compound & space group & observed & functional & V/N [Å³/atom] \\
\hline
LiMnFe2O4 & P1 & - & r²SCAN+U & 9.8 \\
CuGaTe2 & Pna21 & - & r²SCAN+rVV10 & 26.9 \\
TiCoAl2 & Cmcm & - & r²SCAN & 14.2 \\
IrZnGa₂ & P4₂/mnm, #136 & - & PBE & 18.1 \\
LiBOF₂ & Cc, #9 & - & PBE & 11.2 \\
K2PdBi2 & Cmcm & - & PBE & 38.4 \\
rhombohedral FeF₃ & - & volume = 12.98 Å³/atom (diffraction) & r²SCAN+U & 12.8 \\
antifluorite Be₂Si & - & - & HSEsol & 12.1 \\
Ti₃Ta₄Ru₇ & R-3m, #166 & - & PBE & 15.4 \\
BaSiB₂O₆ & P2₁, #4 & - & r²SCAN & 10.4 \\
Cs3OH(OH)2·2H2O & Amm2 & - & r²SCAN & 13.3 \\
HfIrAu & P6₃/mmc, #194 & - & PBE & 17.8 \\
Cu₂SO₄ & Fddd, #70 & - & PBE & 14.5 \\
Pr2NiFeO6 & P21/c & - & r²SCAN+U & 11.7 \\
EuH₂B₂O₃ & P31m, #157 & - & r²SCAN & 8.9 \\
TlPd₂Te₃ & R-3m, #166 & - & r²SCAN & 28.7 \\
V₃B & Pm-3n, #223 & - & r²SCAN & 11.2 \\
Mg₂ZnS₂Br₂ & P3m1, #156 & - & r²SCAN+rVV10 & 21.9 \\
(SBrF₂)(BF₄) & Pnma, #62 & - & r²SCAN+D4 & 16.1 \\
ordered Rb₁.₂₅K₀.₇₅O & Pm, #6 & - & r²SCAN & 21.9 \\
Na2BaTa2O7 & I4mm & - & r²SCAN & 13.9 \\
CsLiS & P213 & - & r²SCAN & 27.0 \\
ErIr2Si2 & P4/nmm & - & PBE & 16.6 \\
CrV₃AsSe₃ & P3m1, #156 & - & r²SCAN & 18.0 \\
Li2Ni4In2C & P4/mmm & - & r²SCAN & 13.2 \\
ordered CsCrBr₂.₅Cl₀.₅ & Cmmm, #65 & - & r²SCAN+U+rVV10 & 29.7 \\
KScSn₂S₆ & C2/m, #12 & - & r²SCAN+rVV10 & 27.3 \\
EuHf(BO3)2 & R-3 & - & r²SCAN & 12.1 \\
CsNbCl₆ & P-31c, #163 & - & PBE & 41.5 \\
ordered RbMg₀.₅Zn₀.₅Br₃ & P4/m, #83 & - & PBEsol & 28.7 \\
Ag2CoI4 & I-42m & - & r²SCAN+U+rVV10 & 35.1 \\
Eu₃V₂O₇ & I4/mmm, #139 & - & r²SCAN & 12.2 \\